## GePTe3 (R-3), -3% biaxial strain in the (0001) plane
r2SCAN+D3(BJ) results
remark: doubtful: it relaxed to a cell whose proportions differ from the given one's by over 8%; without LO-TO splitting
ω_max(Γ): 311 cm-1

## CuAuHg2 (P4/mmm)
DFT-LDA results
DOS within ~0.4 eV of EF: 0.302 states/eV per atom

## CoAg4 (I4/m)
HSE06 hybrid DFT results
net spin moment: 0.46 Bohr magnetons per atom

## CrAuO2 (Cmcm)
DFT (PBEsol) results
bulk elastic modulus: 180 GPa

## Al2MgSe4 (I-4)
r2SCAN meta-GGA results
E_form: -1.17 eV atom⁻¹

## Ga2SrTe4 (Cccm)
DFT (PBEsol) results
calculated lowest direct band-gap energy E_dir: 0.445 eV
expt.: Ga2SrTe4 (I4/mcm): band gap = 0.93 eV (powder, 295 K, diffuse reflectance)

## Al3Pd2Nb (P4/mmm)
DFT (PBEsol) results
bulk elastic modulus: 165 GPa

## InVSbF6 (P3), +1% biaxial strain in the (0001) plane
SCAN+rVV10 results
net spin moment: 0.33 Bohr magnetons per atom

## SnLa3O (Pm-3m)
DFT (PBEsol) results
E_form: -1.60 eV atom⁻¹

## Al5PAsSb3 (R3m)
SCAN+rVV10 results
harmonic mean of the directional hole effective masses: 0.235 m_e

## Ga2PdPtTi2 (P-6m2)
WC results
DOS within ~0.2 eV of EF: 0.632 states/eV per atom

## HfZnLa2O6 (R-3)
r2SCAN meta-GGA results
calculated density: 7.771 g cm⁻³
mean nearest-neighbor separation: 2.130 Å
cell parameter a: 5.762 Å
lattice constant c: 13.77 Å
⟨d⟩ from the Hf site to its 6 NNs: 2.066 Å